At the SevenNet-l3i5+D3(BJ) (machine-learned potential) level, C4H16Cl4FeN2 (space group P2_1/c) (at 2 GPa) (remark: without LO-TO splitting) shows a highest zone-center phonon frequency of 3212 cm-1.
According to PET-OMat-S (machine-learned potential), FeIrSc4 (space group P4/mmm) (remark: without LO-TO splitting) has a highest zone-center phonon frequency of 282 cm-1.
Measurements on unstrained HfO4Si (I41/amd) find a highest zone-centre phonon of 1022 cm⁻¹ (powder, Raman spectroscopy). At the DFT-r2SCAN level, HfO4Si (space group F-43m) (+2.4% uniaxial strain along [110]) (remark: without LO-TO splitting) shows a highest zone-center phonon frequency of 1078 cm-1.
At the DFT-PBEsol level, SbSnV6 (space group Pm-3) (remark: without LO-TO splitting) shows a highest zone-center phonon frequency of 273 cm-1.